- Rb₅NaSe₃ (space group P-62m, #189): HSE06@PBE calculated smallest direct gap 1.881 eV
- LaTiAl₂O₆ (space group I-42m, #121), under 1.5 GPa pressure: MACE-MPA-0 (machine-learned potential) volume 10 Å³/atom
- TaCo₂ (space group Fd-3m, #227), ε_biax = +1% in the (111) plane: DFT (r2SCAN) density of states within about 0.2 eV of the Fermi level 0.798 states/eV per atom, spin polarisation near the Fermi level 19.42 %, largest spin moment on one atom 1.484 μB
- Sb₂Sn₂O₇ (space group Fd-3m, #227): r2SCAN+D3(BJ)-ATM volume 13 Å³/atom
- TaW (space group Cmmm, #65), ε_biax = -1.2% in the (001) plane: PET-OMat-S (machine-learned potential) volume 17 Å³/atom
- ordered Hf₀.₂₅Zr₀.₅Ti₀.₂₅O₂ (space group I-42m, #121): DFT-PBEsol (remark: without LO-TO splitting) highest zone-center phonon 733 cm-1
- θ-alumina (space group C2/m, #12): DFT-PBEsol volume 9 Å³/atom [observed: volume = 9.37 Å³/atom (diffraction)]
- Fe₂CoNi (space group Pmm2, #25): DFT-PBEsol formation energy 0.0 eV/atom